First-principles data

[DFT-PBEsol] orthorhombic NbAl₂ (space group Cmmm, #65): min. optical phonon freq. at Γ (imag. as negative) = 175.3 cm^-1
[PET-OMAD-S+D3(BJ) (machine-learned potential)] tetragonal SrCa₂NAs (space group P4/mmm, #123): bulk modulus B0 = 66 GPa
[PET-OMat-S (machine-learned potential)] tetragonal BeCu₂PbTe₄ (space group I-4, #82): shear modulus (VRH average) = 17.00 GPa, Young's modulus E in the Hill approximation = 45.50 GPa, C11 = 61.43 GPa, C12 = 40.18 GPa, C13 = 38.92 GPa, C33 = 62.69 GPa
[PET-OMAD-S (machine-learned potential)] triclinic ordered BeAs₀.₅P₃.₅ (space group P1, #1): shear modulus (VRH average) = 39.05 GPa, Young's modulus E in the Hill approximation = 94.42 GPa, ν_VRH = 0.209, speed of sound (longitudinal, polycrystalline) = 5.914 km/s, aggregate shear-wave velocity VS = 3.588 km/s, ΘD (elastic) = 459.5 K
[DFT-r2SCAN] cubic diamond (carbon), [110]–[001] shear strain: +4.5%: elastic strain energy = 20.95 meV atom⁻¹, τ = 26.35 GPa
[DFT-HSE06] rhombohedral magnesium carbodiimide (space group R-3m, #166): calculated band-gap energy = 5.15 eV
[DFT-HSE06] MgAlGaO4 (space group Imma): calculated band-gap energy = 5.83 eV
[GFN1-xTB (tight binding)] monoclinic ordered Ge₀.₈Sn₀.₂ (space group C2/m, #12): cell volume per atom = 25.7 Å³/atom
[DFT-HSE06] TaNbAsSb (space group Pc): calculated band-gap energy = 0.00 eV
[DFT-HSE06] monoclinic Ni₂Cl₅F₃ (space group Cm, #8) (remark: not the ground state; doubtful): harmonic average of the effective mass of holes over crystal directions = 0.425 mₑ, maximum site-projected spin moment = 1.709 μ_B
[r2SCAN+SOC] D019 Fe3Ga (space group P63/mmc), +1.6% uniaxial strain along [0001], other dimensions held: density of states within about 0.2 eV of the Fermi energy = 0.542 states/eV per atom, maximum site-projected spin moment = 2.520 μ_B, maximum absolute m_orb over all atomic sites = 0.045 μ_B [observed: unstrained Fe3Ga (Fm-3m): ordered moment 2.5 μB (for Fe)]
[mBEEF] Ga2NAs (space group R3m), at 3 GPa: calculated band-gap energy = 0.00 eV
[DFT (LDA)] rhombohedral Mg₄Se₇O (space group R3, #146) (remark: doubtful: it includes the strain energy of another functional's geometry): alloy formation enthalpy from the Pa-3 parent compounds MgO₂ and MgSe₂ = 39.03 meV atom⁻¹
[DFT-PBEsol] zircon-type lutetium vanadate, uniaxially strained by +1% along [110]: calculated Eg^dir = 2.916 eV [observed: unstrained LuVO4 (I41/amd): band gap 3.87 eV (luminescence excitation spectra)]
[DFT (LDA)] cubic Pt₇Ni (space group Fm-3m, #225), +1% biaxial strain parallel to (001) (remark: doubtful): net magnetic moment μ = 0.19 μB/atom
[DFT-PBEsol] AlPdNiIn (space group F-43m): formation energy per atom = -0.46 eV/atom
[DFT-HSE06] D022 VNi₃: cell volume per atom = 10.8 Å³/atom [observed: volume 11.14 Å³/atom (diffraction)]
[MACE-MPA-0 (machine-learned potential)] monoclinic SrCa₂Zn₂P₄ (space group C2/m, #12): aggregate shear-wave velocity VS = 3.136 km/s, ΘD (elastic) = 371.9 K
[PET-MAD-S 1.6 (machine-learned potential)] orthorhombic Ca₂Pt₂Sn (space group Immm, #71): formation energy per atom = -0.99 eV/atom
[DFT-r2SCAN] MgLa2TiO6 (space group C2/m): cell volume per atom = 12.1 Å³/atom [observed: MgLa2TiO6 (P21/c): volume 12.10 Å³/atom (diffraction)]
[DFT-HSE06] cubic Hf₆AuSn (space group Pm-3, #200): calculated band-gap energy = 0.00 eV
[PBE0] tetragonal BeCdPb₂P₄ (space group I-4, #82), with the lattice vectors of BeCdSn₂P₄: calculated Eg^dir = 1.256 eV
[DFT-PBEsol] rhombohedral ordered Ga₀.₆Al₀.₄As₀.₈Sb₀.₂ (space group R3m, #160): cell volume per atom = 23.9 Å³/atom
[MACE-MPA-0 (machine-learned potential)] rhombohedral Ta₂BeCo₃ (space group R-3m, #166) (remark: without LO-TO splitting): highest-frequency Γ mode without LO–TO splitting = 528 cm^-1